Task: estimate the BEEF-vdW result for neutral interstitial O in PdPtRuTa [Pmmm] (32-atom cell).
Answer: N(E) within ~0.4 eV of EF 0.614 states/eV per atom

Q: What does mBEEF give for Ni3V4 [P6/mmm]?
A: The N(E) within ~0.4 eV of EF is 1.059 states/eV per atom.

Task: estimate the GGA-PBEsol result for AlFe4Hf [F-43m].
Answer: N(E) within ~0.4 eV of EF 0.801 states/eV per atom, near-EF spin polarization 0.61 % and largest local spin magnetic moment μ_spin 1.611 μB

Q: What does HSE12s give for hexagonal close-packed Ni?
A: The N(E) within ~0.4 eV of EF is 0.276 states/eV per atom, the near-EF spin polarization is -16.41 % and the largest local spin magnetic moment μ_spin is 0.993 μB.
Measurements on Ni (Fm-3m) find an ordered moment of 0.62 μB (for Ni, neutron scattering).

Task: estimate the HSE12 result for Pt at the Au position (5-fold site) in Al4Au2SiY [P4/nmm] (1 in 8).
Answer: N(E) within ~0.4 eV of EF 0.191 states/eV per atom

Task: estimate the GGA-PBEsol result for Cu at the Ge position in hexagonal GeMn3 [P6_3/mmc] (1 in 6).
Answer: N(E) within ~0.4 eV of EF 1.263 states/eV per atom, near-EF spin polarization 41.50 %, total spin moment ms of the cell 21.13 μB and largest local spin magnetic moment μ_spin 1.538 μB

Q: What does HSE give for a neutral H interstitial in SrIn6Ga2 [P4/mmm] (36-atom cell)?
A: The N(E) within ~0.4 eV of EF is 0.364 states/eV per atom.

Q: What does GGA-PBEsol give for In at the Ge position (site 3 of 3) in Ca5Ge3O [Fmmm] (1 in 12)?
A: The N(E) within ~0.4 eV of EF is 0.539 states/eV per atom.

Q: What does HSE give for Al3Ti2Zn [P6_3/mmc]?
A: The N(E) within ~0.4 eV of EF is 0.456 states/eV per atom.

Q: What does r²SCAN give for neutral antisite Sb on the Mg sublattice (site 1 of 3) in Ba2Mg4SbSn3 [P-4m2] (40-atom cell) (remark: doubtful)?
A: The N(E) within ~0.4 eV of EF is 0.175 states/eV per atom.

Task: estimate the vdW-DF2 result for Ga3In3P2Sb4 [Cm].
Answer: N(E) within ~0.4 eV of EF 0.132 states/eV per atom

Q: What does OFR2 give for a neutral missing La atom in AlLa2Rh3 [R-3m] (24-atom cell)?
A: The N(E) within ~0.4 eV of EF is 0.478 states/eV per atom.

Q: What does GGA-PBEsol give for a neutral missing Ag atom in AgMg2Ni [Fm-3m] (32-atom cell)?
A: The N(E) within ~0.4 eV of EF is 0.428 states/eV per atom.

Q: What does GGA-PBEsol give for Hf at the Pt position in CoPt3 [Pm-3m] (1 in 24)?
A: The N(E) within ~0.4 eV of EF is 1.255 states/eV per atom, the near-EF spin polarization is -47.49 % and the largest local spin magnetic moment μ_spin is 1.863 μB.

Q: What does rMS-RPBEl give for Fe6Al2GaB6 [C2/m]?
A: The N(E) within ~0.4 eV of EF is 0.253 states/eV per atom, the near-EF spin polarization is 8.88 % and the largest local spin magnetic moment μ_spin is 1.521 μB.

Task: estimate the rev-vdW-DF2 result for Au5Pd5Sc2 [C2/m].
Answer: N(E) within ~0.4 eV of EF 0.330 states/eV per atom